ordered TiGe0.5Si1.5 in C2 was studied in LDA, where its DOS within ~0.4 eV of EF equals 0.360 states/eV per atom.

The (110) surface of YScN2 in P4/mmm (7.0 Å film) was studied in SevenNet-0+D3(BJ) (machine-learned potential), where its surface energy γ equals 1.44 J/m^2.

Within PBE, Ti2FeS4(001) surface in C2/m (d_slab = 10.0 Å) (remark: doubtful) is found to have a DOS within ~0.2 eV of EF of 0.567 states/eV per atom.

Within PBE, MoHfSi(010) surface in Pnma (d_slab = 3.5 Å) is found to have a DOS within ~0.2 eV of EF of 0.788 states/eV per atom.

Within PBE+D3(BJ), the Bi_Sn defect (site 2 of 2) in ordered Sn0.5Ge0.25Si0.25O2 in Cmm2 (site fraction 1/4) (remark: doubtful: it includes the strain energy of another functional's geometry) is found to have a substitution energy of 3.04 eV.

The (10-10) surface of C14 ZrAl2 in P63/mmc (9.1 Å film) was studied in PBEsol, where its surface energy γ equals 1.85 J/m^2.

Ta3Cr2VC6 in P3 was studied in LDA, where its DOS within ~0.4 eV of EF equals 0.465 states/eV per atom and its enthalpy of mixing ΔH_mix from the P-6 end members VTaC2 and CrTaC2 equals -12.75 meV/atom.

A sheet of 3R-WS2 in R3m (2 layers) was studied in HSE06@PBE (remark: doubtful), where its ionization potential equals 5.41 eV. Experiment gives WS2 (R3m) an ionisation energy of 5.74 eV (film, 1 layer).

The (010) surface of Hf4ZrN5 in Immm (9.0 Å film) was studied in r2SCAN, where its surface energy γ equals 1.72 J/m^2.

Within RPBE, ordered Ti2Mo0.5W0.5NiSi4 in Cm (remark: doubtful: it includes the strain energy of another functional's geometry) is found to have an enthalpy of mixing ΔH_mix from the Pm end members Ti2MoNiSi4 and Ti2WNiSi4 of -0.299 meV/atom.

The (001) surface of Ir2Co3 in Immm (12.9 Å film) was studied in BLYP, where its calculated band-gap energy equals 0.00 eV.

Within PBE+D3(BJ), Sc substituting for Mo (site 2 of 2) in WMo3Se8 in P-6m2 (1 in 9) is found to have a substitution energy of -0.10 eV.

NiCoGeSi(010) surface in Pmn21 (d_slab = 16.0 Å) was studied in PET-OMat-S (machine-learned potential), where its surface energy γ equals 1.85 J/m^2.

The (11-20) surface of AlBNSb in R3m (10.2 Å film) was studied in LDA, where its DOS within ~0.2 eV of EF equals 0.122 states/eV per atom.

Vanadium incorporated on the tungsten sublattice (next to 6 Se) in WSSe in P-6m2 (site fraction 1/12) was studied in PBE+D3(BJ) (remark: doubtful), where its total magnetization of the cell equals 0.360 Bohr magnetons and its maximum spin magnetic moment on a single atom equals 0.147 Bohr magnetons.

GaAl2B3N3P3(10-10) surface in P31m (d_slab = 14.3 Å) was studied in PW91 (remark: doubtful: it includes the strain energy of another functional's geometry), where its surface energy γ equals 1.24 J/m^2.

The Al_As⁰ defect (site 1 of 6) in AlIn5As6 in P1 (36-atom supercell, referenced to the pure elements) was studied in PET-MAD-S 1.6 (machine-learned potential), where its ΔEf equals 2.88 eV.

Within PBEsol, the Br_Se defect (site 2 of 3) in ordered CdSe0.75Te0.25 in Cm (site fraction 1/12) is found to have a cell length a of 16.26 Å, a b-axis lattice constant of 4.409 Å, a unit cell dimension c of 7.624 Å, an average nearest-neighbor distance at the 4-coordinate dopant site of 2.883 Å and a volumetric strain based on volume per atom of 1.888 %.

Within PBEsol, B2 MnNi is found to have a DOS within ~0.4 eV of EF of 0.803 states/eV per atom, a spin polarization ratio near the Fermi energy of -40.90 % and a maximum spin magnetic moment on a single atom of 3.332 Bohr magnetons.

NiPt4Mo2Si5 in Pm was studied in r2SCAN, where its cell length a equals 5.484 Å, its b-axis lattice constant equals 3.422 Å, its unit cell dimension c equals 9.376 Å, its ρ_calc equals 11.06 g/cc, its average nearest-neighbor distance ⟨dNN⟩ equals 2.424 Å and its cell angle beta (conventional cell) equals 91.67 degrees.

Within SCAN, the (010) surface of MgGeAs2 in Pna21 (4.2 Å film) (remark: doubtful: it includes the strain energy of another functional's geometry) is found to have a surface energy γ of 0.55 J/m^2.

The (001) surface of Pt2Mo-type VNi2 in Immm (7.5 Å film) was studied in r2SCAN (remark: doubtful: it includes the strain energy of another functional's geometry), where its surface energy γ equals 2.98 J/m^2.

The (10-10) surface of CrFeTe2 in P-3m1 (10.4 Å film) was studied in PBEsol, where its surface energy γ equals 0.81 J/m^2.

The N_i⁰ defect in face-centered cubic rhodium (27-atom supercell, referenced to the pure elements) was studied in PET-OMat-S (machine-learned potential), where its ΔEf equals 1.43 eV.